Computed values

formula; symmetry; system; functional; remark; result; measured
MgV2P2O10; C2/m; uniaxial strain ε = +2% along [010]; GGA-PBEsol; -; magnetic moment per atom 0.13 μB/atom; -
NaHCl2; Pnnm; -; evGW0@r²SCAN; -; calculated E_g (direct) 8.937 eV; -
PdPtCoTe6; P312; -; r²SCAN; -; density of states within about 0.2 eV of the Fermi energy 0.293 states/eV per atom; -
ordered Mg0.375Cd0.625S; R3m; -; DFT-LDA; -; calculated bandgap 1.54 eV; -
Mg3MnO4; Pmmm; -; TASK; -; largest on-site spin moment 4.478 μ_B; -
GeH2Br2; C2/c; -; r²SCAN+D3(BJ); -; CBM effective mass 0.61 m₀; -
ThCr2Ge2; I4/mmm; -; optB86b-vdW; -; magnetic moment per atom 0.00 μB/atom; -
KLiCd3O4; Cm; -; GGA-PBEsol; -; harmonic average of the effective mass of holes over crystal directions 0.706 m₀; -
Mg4La2AuAg; Pm; -; WC; doubtful: it includes the strain energy of another functional's geometry; total energy minus that of the Amm2 configuration in which 67% of pairs are unlike -0.786 meV/atom; -
Mg4ZnSeTe4; Cm; +2.25% biaxial strain in the (001) plane; GGA-PBEsol; -; CBM effective mass 0.15 m₀; -
Fe2WCSn; P4/mmm; biaxially strained by -1% in the (001) plane; GGA-PBEsol; -; V/N 12.5 Å³/atom; -
MgLa3O; Pm-3m; under an applied pressure of 1 GPa; r²SCAN; -; "unit-cell parameter a 5.094 Å; D_calc 5.741 g/cc; average nearest-neighbor distance ⟨d_NN⟩ 2.758 Å; shortest O–neighbor distance in the first coordination shell 2.547 Å; distance from O to its farthest first-shell neighbor 2.547 Å; ΔV/V -1.667 %"; -
WP; I4_1md; -; GGA-PBEsol; -; "density of states within about 0.2 eV of the Fermi energy 0.529 states/eV per atom; ⟨v_F⟩ 4.828 10⁵ m/s"; -
IrRh7; Fm-3m; -; RPA@r²SCAN; -; E_f -0.03 eV/atom; -
Cs2LiRhF6; P-3m1; -; MS-B86bl; -; V/N 19.3 Å³/atom; -
PbCd2S3; P3m1; -; HSE; -; calculated bandgap 2.26 eV; -
KAuCl4; P2_1/c; uniaxial strain ε = +2.4% along [010]; GGA-PBEsol; -; V/N 28.2 Å³/atom; unstrained KAuCl4 (P21/c): volume = 27.61 Å³/atom (diffraction)
delta-NbN; -; -; LDA (VWN); -; ⟨v_F⟩ 8.736 10⁵ m/s; -
NiCuAl2; P4/mmm; -; DFT-LDA; -; "density of states within about 0.2 eV of the Fermi energy 0.216 states/eV per atom; ⟨v_F⟩ 9.184 10⁵ m/s"; -
Cr3Fe2Co2; Cm; -; r²SCAN; doubtful: it includes the strain energy of another functional's geometry; E_f 0.25 eV/atom; -
EuCo4As3; P4/mmm; on the lattice of EuCo4P3; GGA-PBEsol; -; "average nearest-neighbor distance ⟨d_NN⟩ 2.316 Å; mean first-shell distance at the As site 2.239 Å"; -
MoAu4; C2/m; biaxially strained by +2% in the (010) plane; PET-OMat-S (machine-learned potential); -; "strain energy per atom 3.203 meV/atom; mean in-plane stress σ_∥ (positive = tensile) 1.390 GPa"; -
Sc2MnCuC; P4/mmm; -; PET-OMat-S (machine-learned potential); not the ground state; "C44 49.00 GPa; Hill-averaged Poisson ratio 0.240; longitudinal wave speed c_L in a polycrystal 6.397 km/s; aggregate shear-wave velocity V_S 3.741 km/s; θ_D from elastic constants 499.6 K"; -
Cu2ZnSiS4; Pc; -1.5% biaxial strain in the (001) plane; r²SCAN; -; CBM effective mass 0.27 m₀; -